{"compound": "Cu2Al2Te3S", "space_group": "C2", "method": "HSE06", "calculated least direct gap [eV]": 2.06, "calculated band gap with spin-orbit coupling [eV]": 1.94}
{"compound": "Al2Ca5", "space_group": "No. 72", "method": "derived from the RPA on formation and cohesion (on r2SCAN's orbitals)", "formation energy of a compound per Ca atom by the RPA [eV]": -0.20}
{"compound": "Ag2CdSiTeS3", "space_group": "Cm", "method": "HSE06", "calculated band gap [eV]": 1.5}
{"compound": "Mn3Co4Al", "space_group": "I4/mmm", "system": "(211) surface", "method": "r2SCAN", "surface energy [J/m²]": 2.4}
{"compound": "Sc2Zn", "space_group": "Cmcm", "system": "(001) surface", "method": "r2SCAN", "work function [eV]": 3.5}
{"compound": "raspite (PWO)", "lab value": "volume 14.89 Å³/atom (diffraction)", "method": "r2SCAN+U", "volume [Å³ per atom]": 15}
{"compound": "SrNaAs", "space_group": "No. 189", "method": "r2SCAN", "density [g/cm³]": 3.80, "energy above competing phases [meV/atom]": -74, "cohesive energy [eV/atom]": 2.98}
{"compound": "Sc2Ba3O6", "space_group": "No. 139", "method": "the RPA on the volume (on r2SCAN's orbitals)", "volume by the RPA [Å³ per atom]": 16.70}
{"compound": "tetragonal diiron boride", "lab value": "ordered moment 1.9 μB (tetragonal CuAl2-type, for Fe), saturation magnetisation 1.51 T (293 K)", "method": "r2SCAN", "largest atomic moment [μB]": 2.46, "magnetisation [T]": 1.97, "size of the spin polarisation at Fermi level [%]": 58, "lead of parallel spins over the best other order [meV per magnetic atom]": 164}
{"compound": "TlGaSe2", "space_group": "I4/mcm", "system": "(110) surface", "method": "r2SCAN+rVV10", "surface energy [J/m²]": 0.3}
{"compound": "CoRh2", "space_group": "Cm", "method": "r2SCAN", "density [g/cm³]": 11.24, "energy above competing phases [meV/atom]": 40, "cohesive energy [eV/atom]": 5.18, "states at Fermi level [per eV per atom]": 1.05}
{"compound": "Cu3AsS4", "space_group": "No. 121", "lab value": "band gap 1.2 eV", "method": "HSE06", "calculated least direct gap [eV]": 0.85}